Computed values

TiSn3Se8 [P2/m] was studied in r2SCAN+D3(BJ), where its lattice parameter a equals 6.160 Å, its lattice parameter b equals 7.556 Å, its c lattice constant equals 6.550 Å, its density equals 5.642 g cm⁻³, its avg. NN distance r$_{NN}$ equals 2.639 Å and its conventional-cell β equals 90.30 degrees.
rhombohedral SnSiGe$_{2}$ [R3m, No. 160] (+2.4% uniaxial strain parallel to [0001]) was studied in DFT (PBEsol), where its lattice parameter a equals 4.099 Å, its c lattice constant equals 41.52 Å, its density equals 4.816 g cm⁻³, its avg. NN distance r$_{NN}$ equals 2.496 Å, its smallest first-neighbour distance of tin equals 2.587 Å and its d$_{max}$ from Sn to its first coordination shell equals 2.691 Å.
TaNbO5 [Pm] (-1% uniaxial strain along [001]) was studied in DFT (PBEsol), where its lattice parameter a equals 3.848 Å, its lattice parameter b equals 3.854 Å, its c lattice constant equals 6.705 Å, its density equals 6.110 g cm⁻³, its avg. NN distance r$_{NN}$ equals 1.920 Å and its smallest first-neighbour distance of oxygen equals 1.867 Å.
Within DFT (PBE), MgHg2S2Se [P3m1] (at 2 GPa) is found to have a lattice parameter a of 4.183 Å, a c lattice constant of 10.23 Å, a density of 6.086 g cm⁻³, an avg. NN distance r$_{NN}$ of 2.536 Å and an average distance from the Hg site to its 4 nearest neighbors of 2.592 Å.
trigonal Ga$_{2}$Co$_{6}$Mn$_{3}$Ge [P$\bar{3}$m1, No. 164] was studied in DFT (PBE), where its lattice parameter a equals 4.044 Å, its c lattice constant equals 9.906 Å, its density equals 8.644 g cm⁻³, its avg. NN distance r$_{NN}$ equals 2.460 Å, its smallest first-neighbour distance of germanium equals 2.450 Å and its d$_{max}$ from Ge to its first coordination shell equals 2.468 Å.
Within DFT (r2SCAN), monoclinic Pd$_{4}$SiGe$_{3}$ [Pm, No. 6] (under 20 GPa) is found to have a lattice parameter a of 5.596 Å, a lattice parameter b of 3.334 Å, a c lattice constant of 6.096 Å, a density of 9.807 g cm⁻³, an avg. NN distance r$_{NN}$ of 2.429 Å and a smallest first-neighbour distance of germanium of 2.441 Å.
Within PBE+U, monoclinic FeMo$_{2}$V$_{6}$O$_{18}$ [C2, No. 5] is found to have a lattice parameter a of 12.95 Å, a lattice parameter b of 5.807 Å, a c lattice constant of 11.25 Å and a conventional-cell β of 117.6 degrees.
Within PBE+U, monoclinic Ni$_{4}$CaO$_{7}$ [C2/c, No. 15] is found to have a lattice parameter a of 13.50 Å, a lattice parameter b of 9.600 Å, a c lattice constant of 5.235 Å and a conventional-cell β of 111.5 degrees.
Pt2Ni2Ga3Al3 [Pm] (+1.5% biaxial strain in the (001) plane) was studied in DFT (PBE), where its lattice parameter a equals 5.177 Å, its lattice parameter b equals 4.227 Å, its c lattice constant equals 7.134 Å, its density equals 8.484 g cm⁻³, its avg. NN distance r$_{NN}$ equals 2.495 Å and its smallest first-neighbour distance of nickel equals 2.435 Å.
orthorhombic NbTaP$_{2}$ [Pmm2, No. 25] was studied in DFT (PBEsol), where its lattice parameter a equals 3.289 Å, its lattice parameter b equals 3.320 Å, its c lattice constant equals 5.698 Å, its density equals 8.963 g cm⁻³ and its avg. NN distance r$_{NN}$ equals 2.521 Å.
Experiment gives CrBa2O4 (Pnma) a = 7.628, b = 5.914, c = 10.464 Å (powder diffraction, on the paper's own axes). Within PBE+U, orthorhombic CrBa$_{2}$O$_{4}$ [Pnma, No. 62] is found to have a lattice parameter a of 7.676 Å, a lattice parameter b of 5.987 Å and a c lattice constant of 10.69 Å.
Within PBE+D3(BJ), hexagonal AlB$_{5}$P$_{6}$ [P$\bar{6}$2m, No. 189] (under 2 GPa) is found to have a lattice parameter a of 5.743 Å, a c lattice constant of 6.465 Å, a density of 2.400 g cm⁻³, an avg. NN distance r$_{NN}$ of 1.888 Å, a smallest first-neighbour distance of phosphorus of 1.801 Å and a d$_{max}$ from P to its first coordination shell of 1.916 Å.
monoclinic AgAu$_{3}$Pd$_{2}$ [C2/m, No. 12] was studied in DFT (r2SCAN), where its lattice parameter a equals 4.972 Å, its lattice parameter b equals 8.637 Å, its c lattice constant equals 4.917 Å, its density equals 15.20 g cm⁻³, its avg. NN distance r$_{NN}$ equals 2.846 Å and its conventional-cell β equals 109.4 degrees.
Within DFT (PBE), orthorhombic Ni$_{3}$Ru$_{7}$ [Amm2, No. 38] is found to have a lattice parameter a of 4.249 Å, a lattice parameter b of 2.690 Å, a c lattice constant of 22.74 Å, a density of 11.29 g cm⁻³, an avg. NN distance r$_{NN}$ of 2.581 Å and a smallest first-neighbour distance of nickel of 2.506 Å.
hexagonal MoWSe$_{2}$Te$_{2}$ [P$\bar{6}$m2, No. 187] ((0001) in-plane biaxial strain of +0.75%) was studied in r2SCAN+D3(BJ), where its lattice parameter a equals 3.441 Å, its c lattice constant equals 13.51 Å, its density equals 8.303 g cm⁻³, its avg. NN distance r$_{NN}$ equals 2.633 Å, its smallest first-neighbour distance of selenium equals 2.560 Å and its d$_{max}$ from Se to its first coordination shell equals 2.560 Å.
trigonal Zn$_{5}$CdS$_{6}$ [P3m1, No. 156] was studied in DFT (PBEsol), where its lattice parameter a equals 3.827 Å, its c lattice constant equals 18.98 Å, its density equals 4.357 g cm⁻³, its avg. NN distance r$_{NN}$ equals 2.334 Å, its smallest first-neighbour distance of zinc equals 2.311 Å and its d$_{max}$ from Zn to its first coordination shell equals 2.337 Å.
When TaTe2 (C2/m) is measured, a = 14.76, b = 3.63, c = 9.32 Å (X-ray diffraction at room temperature, on the paper's own axes) and the density is 9.4 g/cm³ (monoclinic, 298 K). Within PBE+D3(BJ), 1T'-TaTe2 [C2/m] is found to have a lattice parameter a of 14.49 Å, a lattice parameter b of 3.605 Å, a c lattice constant of 9.248 Å, a density of 9.576 g cm⁻³, an avg. NN distance r$_{NN}$ of 2.739 Å and a conventional-cell β of 110.1 degrees.
Measurements on In2Ni9Pr (P4/mbm) find a = 8.275, c = 4.871 Å (YNi9In2 type). tetragonal In$_{2}$Ni$_{9}$Pr [P4/mbm, No. 127] was studied in DFT (PBE), where its lattice parameter a equals 8.279 Å and its c lattice constant equals 4.874 Å.
Within DFT (PBEsol), NaBaCeAsO6 [F-43m] is found to have a lattice parameter a of 8.131 Å, a density of 5.825 g cm⁻³, an avg. NN distance r$_{NN}$ of 2.098 Å, a smallest first-neighbour distance of barium of 2.880 Å and a d$_{max}$ from Ba to its first coordination shell of 2.880 Å.
Within DFT (r2SCAN), trigonal Mo$_{4}$Zr$_{8}$CN$_{3}$ [P$\bar{3}$m1, No. 164] (under 8 GPa) is found to have a lattice parameter a of 3.149 Å, a c lattice constant of 28.68 Å, a density of 7.872 g cm⁻³, an avg. NN distance r$_{NN}$ of 2.416 Å, a smallest first-neighbour distance of zirconium of 2.256 Å and a d$_{max}$ from Zr to its first coordination shell of 2.269 Å.
rhombohedral Bi$_{3}$SbTe$_{6}$ [R3m, No. 160] was studied in r2SCAN+D3(BJ), where its lattice parameter a equals 4.365 Å, its c lattice constant equals 62.47 Å, its density equals 7.316 g cm⁻³, its avg. NN distance r$_{NN}$ equals 3.080 Å, its smallest first-neighbour distance of tellurium equals 3.014 Å and its d$_{max}$ from Te to its first coordination shell equals 3.251 Å.
monoclinic NiPt$_{2}$TiSi$_{4}$ [Pm, No. 6] was studied in DFT (PBE), where its lattice parameter a equals 5.527 Å, its lattice parameter b equals 3.506 Å, its c lattice constant equals 6.137 Å, its density equals 8.505 g cm⁻³, its avg. NN distance r$_{NN}$ equals 2.421 Å and its conventional-cell β equals 90.20 degrees.
Within DFT (PBEsol), orthorhombic Si$_{2}$GeO$_{6}$ [C222, No. 21] (under 10 GPa) is found to have a lattice parameter a of 5.026 Å, a lattice parameter b of 8.530 Å, a c lattice constant of 5.655 Å, a density of 3.079 g cm⁻³, an avg. NN distance r$_{NN}$ of 1.607 Å and a smallest first-neighbour distance of oxygen of 1.588 Å.
monoclinic AlScN$_{2}$ [C2/m, No. 12] was studied in DFT (PBE), where its lattice parameter a equals 15.85 Å, its lattice parameter b equals 3.051 Å, its c lattice constant equals 5.322 Å, its density equals 4.093 g cm⁻³, its avg. NN distance r$_{NN}$ equals 2.119 Å and its conventional-cell β equals 109.1 degrees.
tetragonal InScN$_{2}$ [I4$_{1}$/amd, No. 141] was studied in DFT (PBEsol), where its lattice parameter a equals 4.581 Å, its c lattice constant equals 9.074 Å, its density equals 6.550 g cm⁻³, its avg. NN distance r$_{NN}$ equals 2.227 Å, its smallest first-neighbour distance of nitrogen equals 2.206 Å and its d$_{max}$ from N to its first coordination shell equals 2.331 Å.
As measured, TiSe2O6 (P21/c) has a = 4.741, b = 8.255, c = 6.755 Å (crystal structure determination, on the paper's own axes). monoclinic TiSe$_{2}$O$_{6}$ [P2$_{1}$/c, No. 14] ((100) in-plane biaxial strain of -1.5%) was studied in DFT (PBE), where its lattice parameter a equals 4.875 Å, its lattice parameter b equals 8.349 Å, its c lattice constant equals 7.019 Å, its density equals 3.764 g cm⁻³, its avg. NN distance r$_{NN}$ equals 1.744 Å and its smallest first-neighbour distance of titanium equals 1.934 Å.
Within PBE+D3(BJ), orthorhombic Zr$_{2}$N$_{2}$ClBr [Pmm2, No. 25] ((001) in-plane biaxial strain of +1.6%) is found to have a lattice parameter a of 3.623 Å, a lattice parameter b of 4.182 Å, a c lattice constant of 8.240 Å, a density of 4.335 g cm⁻³, an avg. NN distance r$_{NN}$ of 2.335 Å and a smallest first-neighbour distance of nitrogen of 2.155 Å.
Within DFT (PBE), MnFe2CoNi8 [Pmm2] (+1.2% uniaxial strain along [010]) is found to have a lattice parameter a of 3.524 Å, a lattice parameter b of 3.615 Å, a c lattice constant of 10.59 Å, a density of 8.553 g cm⁻³, an avg. NN distance r$_{NN}$ of 2.480 Å and a smallest first-neighbour distance of cobalt of 2.441 Å.
orthorhombic Co$_{3}$Mn [Pmmm, No. 47] was studied in DFT (PBEsol) (remark: doubtful), where its lattice parameter a equals 2.432 Å, its lattice parameter b equals 3.441 Å, its c lattice constant equals 4.885 Å, its density equals 9.413 g cm⁻³, its avg. NN distance r$_{NN}$ equals 2.432 Å and its minimum pair distance r$_{min}$ around Co sites equals 2.432 Å.
Within DFT (r2SCAN), monoclinic Ti$_{2}$ZrHfSi$_{2}$Ge$_{2}$ [Pm, No. 6] ((100) in-plane biaxial strain of -2%) is found to have a lattice parameter a of 6.937 Å, a lattice parameter b of 3.683 Å, a c lattice constant of 10.18 Å, a density of 7.240 g cm⁻³, an avg. NN distance r$_{NN}$ of 2.542 Å and a smallest first-neighbour distance of titanium of 2.555 Å.
tetragonal Al$_{2}$GaInSb$_{4}$ [P$\bar{4}$m2, No. 115] (+1% uniaxial strain parallel to [110]) was studied in DFT (PBE), where its lattice parameter a equals 4.490 Å, its c lattice constant equals 12.60 Å, its density equals 4.744 g cm⁻³, its avg. NN distance r$_{NN}$ equals 2.726 Å, its smallest first-neighbour distance of gallium equals 2.715 Å and its d$_{max}$ from Ga to its first coordination shell equals 2.715 Å.
Experiment gives unstrained Bi2O2Se (I4/mmm) a = 3.891, c = 12.21 Å (quoted from Boller 1973). tetragonal bismuth oxyselenide (Bi$_{2}$O$_{2}$Se) [I4/mmm, No. 139] (+1.5% uniaxial strain parallel to [001]) was studied in DFT (PBEsol), where its lattice parameter a equals 3.863 Å, its c lattice constant equals 12.33 Å, its density equals 9.546 g cm⁻³, its avg. NN distance r$_{NN}$ equals 2.508 Å, its smallest first-neighbour distance of selenium equals 3.273 Å and its d$_{max}$ from Se to its first coordination shell equals 3.863 Å.